- triclinic Cd2Zn4STe5 (No. 1), point defect Al_Zn (site 2 of 4), substitution level 1/8: HSE06 computed widest band gap in the vicinity of the Fermi level 1.546 eV, computed HOMO-LUMO gap 0.000 eV
- monoclinic Be2ZnSe3 (No. 9), point defect S_Se (site 1 of 3), substitution level 1/18: HLE17 computed widest band gap in the vicinity of the Fermi level 3.890 eV, computed HOMO-LUMO gap 3.890 eV
- calcium titanate-type MgAl2O4: r2SCAN+D4 computed widest band gap in the vicinity of the Fermi level 6.257 eV, computed HOMO-LUMO gap 6.257 eV
- monoclinic BaWO4 (No. 15): DD-RSH-CAM computed widest band gap in the vicinity of the Fermi level 8.405 eV, computed HOMO-LUMO gap 8.405 eV
- Sc2Zn3O6 (R3m): HSE06 computed widest band gap in the vicinity of the Fermi level 3.765 eV, computed HOMO-LUMO gap 3.765 eV
- monoclinic GeS2O8 (No. 12), point defect F_O (site 2 of 3), substitution level 1/24: r2SCAN+D3(BJ) computed widest band gap in the vicinity of the Fermi level 2.113 eV, computed HOMO-LUMO gap 1.024 eV
- Mg3BN3 (P63/mmc), Pd substituting for Mg (3-fold site), 1 in 24: HSE06 computed widest band gap in the vicinity of the Fermi level 1.392 eV, computed HOMO-LUMO gap 1.392 eV, total magnetization of the cell 2 μB, highest spin moment of any atom 0.944 μB
- monoclinic MgGaSnN3 (No. 9), point defect Ga_Mg⁰, 36-atom supercell: r2SCAN+D3(BJ)-ATM+SOC computed widest band gap in the vicinity of the Fermi level 1.448 eV, computed HOMO-LUMO gap 0.000 eV
- CuInSnS4 thiospinel (No. 74), point defect Te_S (next to 1 Cu, 2 In and 1 Sn), substitution level 1/16: r2SCAN computed widest band gap in the vicinity of the Fermi level 0.393 eV, computed HOMO-LUMO gap 0.393 eV; vs observed: undoped CuInSnS4 (alloy, Fd-3m): band gap = 1.58 eV (80 K, photoluminescence)
- alpha-Zn3P2 (P42/nmc), Te substituting for P (site 1 of 3), 1 in 16: HSE06 computed widest band gap in the vicinity of the Fermi level 1.113 eV, computed HOMO-LUMO gap 0.000 eV; vs observed: undoped Zn3P2 (tetragonal, P42/nmc): band gap = 1.5 eV (direct)
- monoclinic InGa3Al4As8 (No. 5), point defect Al_Ga⁰ (site 1 of 2), 32-atom supercell: GW (G₀W₀@r2SCAN) computed widest band gap in the vicinity of the Fermi level 1.808 eV, computed HOMO-LUMO gap 1.808 eV
- W2S3Te, point defect Se_S (site 2 of 3) in a sheet, 16.7% Se-doped: WC computed widest band gap in the vicinity of the Fermi level 1.609 eV, computed HOMO-LUMO gap 1.609 eV
- trigonal In5AlAs6 (No. 157), point defect V_As⁰ (site 1 of 3), 36-atom supercell: HSE06 computed widest band gap in the vicinity of the Fermi level 0.610 eV, computed HOMO-LUMO gap 0.000 eV
- rhombohedral NaF3 (No. 166), point defect O_F (4-fold site), substitution level 1/24: HSE06 computed widest band gap in the vicinity of the Fermi level 1.442 eV, computed HOMO-LUMO gap 1.327 eV, total magnetization of the cell 1 μB, highest spin moment of any atom 0.658 μB
- rhombohedral Al2S3 (No. 148), point defect Si_Al (site 2 of 3), substitution level 1/16: DD-r2SCANH computed widest band gap in the vicinity of the Fermi level 1.864 eV, computed HOMO-LUMO gap 1.029 eV, total magnetization of the cell 1 μB, highest spin moment of any atom 0.235 μB; vs observed: undoped Al2S3 (α, P61): band gap = 4.1 eV (300 K)
- kesterite Cu2ZnGeS4, point defect Ru_Ge, substitution level 1/4: PBEsol computed widest band gap in the vicinity of the Fermi level 0.343 eV, computed HOMO-LUMO gap 0.343 eV; vs observed: undoped Cu2ZnGeS4 (I-4): band gap = 2.25 eV (single crystal, spectroscopic ellipsometry at room temperature)
- orthorhombic Al3PAs2 (No. 44): HSE06 computed widest band gap in the vicinity of the Fermi level 2.105 eV, computed HOMO-LUMO gap 2.105 eV
- rhombohedral SrBi2SnO6 (No. 146), point defect V_Bi⁰ (site 1 of 2), 30-atom supercell: PBEsol computed widest band gap in the vicinity of the Fermi level 1.669 eV, computed HOMO-LUMO gap 0.000 eV
- HfV2O7 (Pa-3), Zr substituting for V, 1 in 8: PBEsol computed widest band gap in the vicinity of the Fermi level 2.499 eV, computed HOMO-LUMO gap 0.000 eV
- Sc2GaAlN4 (Cm), Zn substituting for Al, 1 in 4: r2SCAN+D3(BJ)-ATM computed widest band gap in the vicinity of the Fermi level 2.428 eV, computed HOMO-LUMO gap 0.000 eV
- monoclinic BaAl4Se7 (No. 7), point defect V_Se⁰ (site 4 of 7), 24-atom supercell: vdW-DF2 computed widest band gap in the vicinity of the Fermi level 2.051 eV, computed HOMO-LUMO gap 2.051 eV
- monoclinic Mg7ZnO8 (No. 8), point defect V_O⁰ (site 7 of 8), 32-atom supercell: HSE06 computed widest band gap in the vicinity of the Fermi level 2.141 eV, computed HOMO-LUMO gap 2.141 eV
- monoclinic ScCuSnS3 (No. 11): HSE06 computed widest band gap in the vicinity of the Fermi level 1.585 eV, computed HOMO-LUMO gap 1.585 eV
- InGa6P7 (R3), Al substituting for Ga (site 1 of 2), 16.7% Al: HSE06 computed widest band gap in the vicinity of the Fermi level 2.310 eV, computed HOMO-LUMO gap 2.310 eV